| formula | space group | system | method | remark | volume [Å3/atom] | lab value |
|---|---|---|---|---|---|---|
| Er₂CuAu | Fm3̄m, #225 | - | PBEsol | - | 21.0 | - |
| monoclinic BaCO3 | P21/m | at 12 GPa | PBEsol | - | 11.4 | BaCO3 (Pnma) at ambient pressure: volume = 15.19 Å³/atom (diffraction) |
| K₂AgPO₄ | I4̄2m, #121 | - | PBEsol | - | 16.4 | - |
| HfIn₂Ga | I4̄m2, #119 | - | r2SCAN | - | 20.4 | - |
| w-boron nitride | P6₃mc, #186 | - | r2SCAN+rVV10 | - | 5.9 | BN (F-43m): volume = 5.91 Å³/atom (diffraction) |
| LiAlSn₂O₆ | R3, #146 | - | SevenNet-0+D3(BJ) (machine-learned potential) | - | 10.7 | - |
| SrLuZn₂Ga₂ | P3̄m1, #164 | - | PBEsol | - | 21.1 | - |
| Cd2Hg2SeS2Te | Pm | -2% uniaxial strain along [010] | Stillinger-Weber (force field) | - | 27.4 | - |
| Ba₂LiMgAu₄Zn₄ | C2/m, #12 | - | r2SCAN+rVV10 | - | 21.8 | - |
| LaCo₂Ge₂ | I4/mmm, #139 | - | HSE06 | - | 16.8 | - |
| BaCaAg₂As₂ | P3̄m1, #164 | -1% biaxial strain in the (11-20) plane | PET-MAD-S 1.6 (machine-learned potential) | - | 24.5 | - |
| Sc₃As₂S | Immm, #71 | at 15 GPa | PBEsol | - | 16.7 | - |
| Ge2SSe3 | Cm | - | HSE06+D3(BJ) | - | 26.8 | - |
| Ta₄Al | I4/m, #87 | - | SevenNet-0 (machine-learned potential) | doubtful: it relaxed to a cell whose proportions differ from the given one's by over 8% | 17.8 | - |
| ScTaP₂ | R3̄m, #166 | - | PBEsol | - | 16.6 | - |
| TiHfW₂N₄ | Pmm2, #25 | - | r2SCAN | - | 10.4 | - |
| Sr₃MgIn₂ | P4/mmm, #123 | - | SG4 | - | 33.4 | - |
| In2Al3P4Sb | R3m | -1% biaxial strain in the (11-20) plane | r2SCAN | - | 23.9 | - |
| BaAg2SiSe4 | I-42m | +0.5% biaxial strain in the (001) plane | HSE06 | - | 26.6 | - |
| Pb2Zn3S3Te2 | R3m | - | PET-MAD-S 1.6 (machine-learned potential) | - | 28.4 | - |
| Na₂LaBiS₄ | P2/m, #10 | +1.5% uniaxial strain along [100] | PBEsol | - | 24.3 | - |
| Sc₂Te | I4/mmm, #139 | +1.5% biaxial strain in the (001) plane | BEEF-vdW | - | 23.3 | - |
| Al3P2As | C222 | - | PET-OMAD-S (machine-learned potential) | - | 21.2 | - |
| Ir5ZnAl4 | P4/mmm | - | PBEsol | - | 13.3 | - |